Task: estimate the DFT (PBEsol) result for YScAl2N4 (space group No. 12) (remark: without LO-TO splitting).
Answer: highest zone-center phonon 666 cm-1

Task: estimate the DFT (PBEsol) result for CoNiZn2 (space group No. 123) (remark: without LO-TO splitting).
Answer: highest zone-center phonon 274 cm-1

Q: What does DFT (PBEsol) give for Sc2TiInO (space group No. 123) (remark: without LO-TO splitting)?
A: The highest zone-center phonon is 531 cm-1.

Q: What does PET-OMAD-S (machine-learned potential) give for CdZnSeTe (space group No. 9) (remark: without LO-TO splitting)?
A: The highest zone-center phonon is 209 cm-1.

Task: estimate the r2SCAN meta-GGA result for Y2InCu3O6 (space group No. 12) (at 12 GPa) (remark: without LO-TO splitting).
Answer: highest zone-center phonon 739 cm-1

Q: What does PET-OMat-S (machine-learned potential) give for Mn2NiPt9 (space group P-3m1) (+2.4% biaxial strain in the (0001) plane) (remark: without LO-TO splitting)?
A: The highest zone-center phonon is 207 cm-1.

Q: What does r2SCAN+D4 give for K2CuGaF6 (space group C2/m) (remark: without LO-TO splitting)?
A: The highest zone-center phonon is 567 cm-1.

Task: estimate the DFT (PBEsol) result for ordered Zr0.5Hf0.5C (space group No. 160) (remark: without LO-TO splitting).
Answer: highest zone-center phonon 669 cm-1

Q: What does DFT (PBEsol) give for Ti2NiAl3 (space group No. 166) (remark: without LO-TO splitting)?
A: The highest zone-center phonon is 541 cm-1.

Q: What does DFT (PBEsol) give for Y2PTe (space group R-3m) (remark: without LO-TO splitting)?
A: The highest zone-center phonon is 302 cm-1.

Q: What does r2SCAN meta-GGA give for B3NP2 (space group No. 44) (+1.2% uniaxial strain along [001]) (remark: without LO-TO splitting)?
A: The highest zone-center phonon is 950 cm-1.

Task: estimate the HSE06 hybrid DFT result for GeO2 (space group No. 33) (remark: without LO-TO splitting).
Answer: highest zone-center phonon 978 cm-1
When GeO2 (rutile-type, P42/mnm) is measured, the highest zone-centre phonon is 873 cm⁻¹ (300 K, micro-Raman spectroscopy).